First-principles data

## ε-TiO
r2SCAN results
average volume per atom: 10.3 Å^3/atom
measured: TiO (Fm-3m): volume = 9.11 Å³/atom (diffraction)

## ZrNiSi [P6$_3$mc, #186]
HSE06 results
B$_0$: 167 GPa

## Hf$_2$Nb$_2$C$_3$N [Pmmm, #47]
MS-PBEl results
density of electronic states g(E) within roughly 0.2 eV on either side of the Fermi level: 0.232 states/eV per atom

## LaTiNi$_2$ [Amm2, #38], keeping the LaScNi$_2$ lattice
PBEsol+DMFT results
maximum dynamically screened moment of a d shell in the paramagnetic state: 0.295 μ_B
largest instantaneous d-shell magnetic moment: 1.660 μ_B
mass enhancement m*/m: 1.264

## Mg2NiPd [Fm-3m], on the lattice of Mg2NiCu
HSE06 results
remark: doubtful: the cells may be in different spin or electronic states, so their differences needn't come from the stated change
density of electronic states g(E) within roughly 0.2 eV on either side of the Fermi level: 0.230 states/eV per atom

## Rb2SeCl4IBr [I4mm], -1.2% biaxial strain in the (110) plane
SCAN+rVV10 results
E$_{strained}$ − E$_{unstrained}$: 0.914 meV/atom
average in-plane stress (tensile positive): -0.346 GPa

## HfPtS$_4$ [C2/m, #12]
BEEF-vdW results
average volume per atom: 22.8 Å^3/atom

## IrPdCuAl [F$\bar{4}$3m, #216]
r2SCAN results
dimensionless electron–phonon coupling λ$_{el}$-ph: 0.134
300 K electron mean free path: 24.69 nm

## Ge$_5$SSe$_3$Te [R3m, #160]
HSE06 results
calculated energy gap: 0.53 eV

## Hf8In [I4/mmm]
MACE-MPA-0 (machine-learned potential) results
B$_0$: 113 GPa

## MgHgTe$_2$ [Pmn2$_1$, #31]
r2SCAN results
average electron effective mass: 0.11 m0

## RbLiCaTe2 [I-4m2]
PET-OMAD-S (machine-learned potential) results
wavenumber of the lowest-lying optical phonon at the Brillouin zone centre (negative if imaginary): 34.93 cm-1